When YTaO4 (C2/c) is measured, the optical gap is 5.0 eV (single crystal, absorption edge from Tauc plots of polarized transmittance). M-yttrium tantalate in C2/c, #15 was studied in PBE0@PBE, where its calculated Eg (direct) equals 6.796 eV. Within LDA, Ni5Lu in P6/mmm, #191 is found to have a net spin moment of 0.0 μ_B/atom. CoFe in Pm-3m, #221 (with the lattice vectors of TiCo) was studied in GGA-PBE, where its average nearest-neighbor distance equals 2.582 Å and its mean Fe-site bond distance (CN = 8) equals 2.582 Å. Within LDA, TiCuPSb in P3m1, #156 (at 2 GPa) is found to have a mean density of states in a window of roughly ±0.2 eV centred on EF of 0.400 states/eV per atom and an average vF of 5.542 10⁵ m/s. Within GGA-PBE, Ti4ScHf3Si8 in Pm, #6 (under biaxial strain of +1.6% in the (001) plane) is found to have a mean density of states in a window of roughly ±0.4 eV centred on EF of 0.417 states/eV per atom. Within GFN1-xTB (tight binding), SiGeC2 in P-6m2, #187 ((10-10) in-plane biaxial strain of -2.25%, no out-of-plane cell relaxation) (remark: without LO-TO splitting) is found to have an ω_max(Γ) of 943 cm-1. Nb2Se5 in C2/m, #12 was studied in r²SCAN (remark: doubtful: it includes the strain energy of another functional's geometry), where its formation energy equals -0.5 eV per atom. Within GGA-PBE, BiPt2AgO4 in I4/mmm, #139 (remark: doubtful: it includes the strain energy of another functional's geometry) is found to have a formation energy of -0.3 eV per atom. zincblende zinc sulphide in F-43m, #216 (under biaxial strain of -1% in the (111) plane) was studied in CHGNet 0.3.0 (machine-learned potential), where its E(ε) − E(0) equals 1.325 meV/atom and its mean in-plane stress (negative in compression) equals -1.143 GPa. MoTaN2 in P-6m2, #187 was studied in PET-OMat-S (machine-learned potential), where its V/N equals 11 A^3/atom. GeSi3O8 in Immm (-4.5% uniaxial strain along [010], other dimensions held) was studied in HSE, where its calculated band gap equals 6.3 eV. ScZnRbN2 in P-4m2, #115 was studied in MACE-MPA-0 (machine-learned potential), where its formation energy equals -0.6 eV per atom. WLi3F6 in Fm-3m, #225 was studied in PET-MAD-S 1.6 (machine-learned potential) (remark: without LO-TO splitting), where its ω_max(Γ) equals 621 cm-1. Within PET-OMat-S (machine-learned potential), FeMn2Te3 in R-3c, #167 (under biaxial strain of -1.5% in the (0001) plane) is found to have an E(ε) − E(0) of 2.013 meV/atom and a mean in-plane stress (negative in compression) of -1.168 GPa. In the lab, Cu2ZnSnS4 (I-4) shows a volume of 20.02 Å³/atom (293 K, diffraction). Within GGA-PBE, stannite-type CZTS is found to have a V/N of 20 A^3/atom. hafnium ditelluride in P-3m1, #164 was studied in PBE+D3(BJ) (remark: doubtful), where its ħω_p,ab equals 3.277 eV.